Calculated properties

According to hybrid DFT (HSE06), AgCd2AlO4 (Pmn21) has a calculated bandgap of 1.7 eV. At the r2SCAN+rVV10 level, CaY2O2 (I4/mmm) shows a calculated bandgap of 0.0 eV. At the hybrid DFT (HSE06) level, SbO(PO4) (C2/c) shows a calculated bandgap of 4.8 eV. At the hybrid DFT (HSE06) level, rhombohedral cadmium titanium oxide shows a calculated bandgap of 4.7 eV. When CdTiO3 (R-3) is measured, the band gap is 4.03 eV (film, 174.85 nm, UV-Vis transmission). At the r2SCAN0 level, Ca24CuMg7O32 (Fmmm) shows a calculated bandgap of 4.5 eV. At the hybrid DFT (HSE06) level, KLaO2 (R-3m) shows a calculated bandgap of 5.2 eV. At the hybrid DFT (HSE06) level, K2TiTeO6 (R3) shows a calculated bandgap of 4.2 eV. According to hybrid DFT (HSE06), Hg7Cd24NbTe32 (Cm) has a calculated bandgap of 0.0 eV. At the hybrid DFT (HSE06) level, stannite CZTSe shows a calculated bandgap of 0.6 eV. Experimentally, Cu2ZnSnSe4 (I-4) has a band gap of 1.0 eV (direct). According to an optimally tuned hybrid with spin-orbit coupling, TiSn7O16 (Immm) has a calculated bandgap of 4.1 eV. At the r2SCAN+rVV10 level, Ba2SbH (P4/nmm) shows a calculated bandgap of 0.9 eV. According to GW (G0W0 from r2SCAN), Mg2SnSiP4 (I-4) (start: r²SCAN) has a calculated bandgap of 2.5 eV. At the GW (G0W0 from r2SCAN) level, Bi2SeS2 (R-3m) (start: r²SCAN) shows a calculated bandgap of 1.4 eV. According to hybrid DFT (HSE06), Rb2Pt(CN)4 (rubidium tetracyanoplatinate(II)) (Imma) has a calculated bandgap of 3.2 eV. According to r2SCAN+U, Zn4Ni5Te3O18 (P3) has a calculated bandgap of 2.0 eV. According to hybrid DFT (HSE06), CaMg5P4 (P-3m1) has a calculated bandgap of 1.9 eV.